| Formula | Symmetry | System | Method | Remark | Result | experiment |
|---|---|---|---|---|---|---|
| Cd2SeTe | R3m | -1.2% biaxial strain in the (0001) plane | bond-order (force field) | - | volume per atom 30 A^3/atom | - |
| trigonal Se | - | ε_biax = -3.6% in the (0001) plane | PBE+D3(BJ) | - | elastic strain energy 7.536 meV atom⁻¹; mean biaxial stress (tension positive) -1.444 GPa | - |
| Pt3Pd2Ge2Si3 | Cmmm | - | DFT-PBEsol | - | D_calc 11.63 g/cm³; ⟨d_NN⟩ 2.566 Å; unit-cell edge length a 4.583 Å; unit-cell parameter b 21.52 Å; lattice parameter c 2.976 Å; mean distance d_avg of the 8 nearest atoms from the Pt site 2.676 Å | - |
| In2Ga2NAs3 | Pm | ε_biax = +1% in the (100) plane | DFT-PBEsol | - | largest In–ligand distance in the first coordination shell 2.221 Å; out-of-plane strain normal to (100) -0.544 % | - |
| shandite-type Co3InSnS2 | - | ε_biax = +1.5% in the (11-20) plane | PET-OMat-S (machine-learned potential) | - | volume per atom 16 A^3/atom | - |
| LiNbO3-type MgTiO3 | - | - | PBE0 | - | computed direct band gap 5.988 eV | MgTiO3 (geikielite, R-3): band gap = 3.7 eV |
| SnSi4Ge5 | Cm | uniaxial [001] strain of +2.4% | DFT-PBEsol | - | largest Ge–ligand distance in the first coordination shell 2.660 Å; average strain perpendicular to the loading direction -0.389 % | - |
| VSnSe4 | - | 2D form, ε = +2% along the shortest lattice translation, zero transverse strain | DFT-PBEsol | - | electronic density of states near the Fermi level (within about 0.2 eV) 0.482 states/eV per atom; elastic strain energy 1.857 meV atom⁻¹; uniaxial stress (tension positive) 0.931 N/m | - |
| MgZnSnO4 | Imma | at 3 GPa | DFT-PBEsol | - | unit-cell edge length a 6.009 Å; unit-cell parameter b 6.208 Å; lattice parameter c 8.638 Å; D_calc 5.615 g/cm³; ⟨d_NN⟩ 2.008 Å; shortest center-to-vertex distance in the Zn coordination polyhedron 2.093 Å | - |
| Li2H6SeSO10 | P1 | +0.8% biaxial strain in the (010) plane | DFT-PBEsol | doubtful | harmonic average of the effective mass of holes over crystal directions 4.425 m_e | - |
| Ta4NbC5 | R-3m | - | PET-MAD-S 1.6 (machine-learned potential) | - | volume per atom 11 A^3/atom | - |
| NbP | P-6m2 | ε_biax = -0.75% in the (0001) plane | DFT-PBEsol | - | electronic density of states near the Fermi level (within about 0.2 eV) 0.234 states/eV per atom; mean Fermi velocity ⟨v_F⟩ 3.109 10⁵ m/s; elastic strain energy 1.685 meV atom⁻¹; mean biaxial stress (tension positive) -2.200 GPa | - |
| InGaAl2O6 | R3 | +0.8% uniaxial strain along [0001] | DFT-PBE | - | average strain perpendicular to the loading direction -0.157 % | - |
| WMoSe4 | P-6m2 | ε_biax = +0.8% in the (0001) plane | PBE0@PBE | - | computed direct band gap 2.554 eV | unstrained WMoSe4 (alloy, P63/mmc): smallest direct gap = 1.56 eV (optical absorption at room temperature) |
| YPdGa2 | Cmmm | - | PET-OMAD-S (machine-learned potential) | - | ΔH_f -0.8 eV/atom | - |
| TiSiO4 | P-6m2 | +3% uniaxial strain along [1-100] | DFT-PBE | without LO-TO splitting | highest Γ-point phonon frequency 1153 cm^-1 | - |
| Ca2AuInO4 | P4/mmm | - | MACE-MPA-0 (machine-learned potential) | - | ΔH_f -1.7 eV/atom | - |
| Ru5Cu2Al7 | P4/mmm | ε_biax = +1.6% in the (001) plane | DFT-PBEsol | - | elastic strain energy 6.684 meV atom⁻¹; mean biaxial stress (tension positive) 5.163 GPa | - |
| Fe9CoPt2 | P2/m | +3.6% [001]/[010] shear strain | DFT-PBEsol | - | electronic density of states near the Fermi level (within about 0.4 eV) 0.830 states/eV per atom; spin polarization near the Fermi level -38.94 %; largest atomic spin magnetic moment 2.739 μ_B; elastic strain energy 5.485 meV atom⁻¹; shearing stress (τ) 4.036 GPa | - |
| MoTiS2Te2 | - | 2D form | r²SCAN+rVV10 | doubtful | work function φ 4.8 eV | - |
| Fe2CoPd | P4/mmm | -1.5% biaxial strain in the (001) plane | DFT-PBEsol | - | out-of-plane strain normal to (001) 2.001 % | - |
| AuCu3Ge4 | P2/m | - | DFT-PBEsol | - | volume per atom 16 A^3/atom | - |
| rock-salt ScS | Fm-3m | - | DFT-r2SCAN | - | unit-cell edge length a 5.217 Å; D_calc 3.602 g/cm³; ⟨d_NN⟩ 2.609 Å; shortest center-to-vertex distance in the S coordination polyhedron 2.609 Å; largest S–ligand distance in the first coordination shell 2.609 Å | a = 5.166 Å (diffraction), density = 3.59 g/cm³ (pycnometry) |
| MnOsCoNi5 | Pmm2 | - | MACE-MPA-0 (machine-learned potential) | without LO-TO splitting | highest Γ-point phonon frequency 242 cm^-1 | - |